Computed values

At the HSE06@PBE level, beta-magnesium arsenide (under biaxial strain of -2% in the (101̄0) plane) shows a calculated min. direct gap of 1.661 eV. In the lab, unstrained Mg3As2 (cubic, Ia-3) shows a band gap of 2.6 eV.
According to HSE06@PBE, trigonal Se [P3221] (-1.6% biaxial strain in the (0001) plane) has a calculated min. direct gap of 0.870 eV. Measurements on unstrained Se (P3221) find a smallest direct gap of 1.95 eV (at an unstated temperature).
At the MS2 level, antifluorite sodium selenide [#225] (-2% uniaxial strain parallel to [001]) shows a calculated min. direct gap of 2.666 eV.
At the PBEsol level, an atomically thin sheet of In₂Ga₂Se₃Te (under an in-plane biaxial strain of +3%) shows a calculated min. direct gap of 1.083 eV.